Simulation summary

| formula | space group | measured | functional | compression modulus [GPa] |
|---|---|---|---|---|
| Al₄Se₄BrClI₂ | P1 | - | MACE-MPA-0+D3(BJ) (machine-learned potential) | 14 |
| GaZnPt₆ | Cmmm | - | PBEsol | 241 |
| TlKGe₂Br₆ | R3 | - | PBEsol | 9 |
| VCu₂AuSe₄ | P-42m | - | PBEsol | 39 |
| InAu₂Pd | P4/mmm | - | PBEsol | 156 |
| WNb₃ | Fm-3m | - | PBEsol | 214 |
| GaIn₂NAs₂ | I-4m2 | - | PBEsol | 78 |
| Ca4Au2AsP | P2/m | - | PET-MAD-S 1.6+D3(BJ) (machine-learned potential) | 39 |
| Br₄ICl₃ | Imm2 | - | LDA | 16 |
| GaCdBa | P6₃/mmc | - | PBEsol | 32 |
| AlBAsSb | Pmm2 | - | PBEsol | 81 |
| zinc-blende BeS | F-43m | bulk modulus = 105 GPa | AFQMC | 101 |
| HfGeTe | P4/nmm | - | PET-OMAD-S (machine-learned potential) | 98 |
| BiBaK | F-43m | - | PET-MAD-S 1.6 (machine-learned potential) | 19 |
| PtIr₅ | Cmmm | - | HSE12s | 382 |
| WZrNb | Imma | - | PBEsol | 175 |